Calculated properties

compound; space group; case; experiment; theory; remark; result
cinnabar-type mercuric selenide; P3_221; -; -; r2SCAN+D4; -; magnetic moment per atom 0.00 Bohr magnetons per atom
monoclinic Mn2CrBrCl5; Cm; -; -; r2SCAN+U+rVV10; -; cell volume per atom 23.6 A^3/atom
monoclinic Y3Bi5Se5S7; Pm; -; -; r2SCAN+rVV10; -; theoretical band gap 1.37 eV
CsTaS3; P63mc; -; -; HSE06 hybrid DFT; -; theoretical band gap 1.06 eV
triclinic cobalt vanadium oxide (CoVO3); P-1; transition: Néel; -; r2SCAN+U fit to orders, mean field; -; Néel temperature in the mean-field approximation from a fit to the energies of magnetic configurations 178 K
monoclinic potassium technetium bromide (KTcBr5); C2/m; -; -; r2SCAN+rVV10; the magnetic order is undecided; magnetic moment per atom 0.43 Bohr magnetons per atom
SmPtSb; P63mc; -; -; the free ion's multiplets; -; free-ion μ_eff of the f ion at room temperature 1.6 Bohr magnetons
orthorhombic radium barium chloride (RaBa2Cl6); Immm; -; -; DD-r2SCANH with spin-orbit coupling; -; theoretical band gap 8.49 eV
cubic zinc telluride (ZnTe); P-43m; -; ZnTe (F-43m): volume 28.22 Å³/atom (diffraction); GGA-PBE; -; cell volume per atom 29.5 A^3/atom
orthorhombic potassium nickel trichloride (KNiCl3); Imma; -; -; r2SCANh; -; "largest atomic magnetic moment 1.63 Bohr magnetons; magnetization 0.00 T; energy of the lowest non-ferromagnetic order relative to the ferromagnetic state -134 meV per magnetic atom"
LaHfSbO6; P6322; -; -; r2SCAN meta-GGA; -; "mass per unit volume 6.81 g/cc; formation energy with respect to competing phases 43 meV per atom; cohesive energy per atom 6.27 eV per atom"
orthorhombic vanadium diiodide (VI2); Pbcn; -; -; r2SCAN+rVV10; -; theoretical band gap 1.59 eV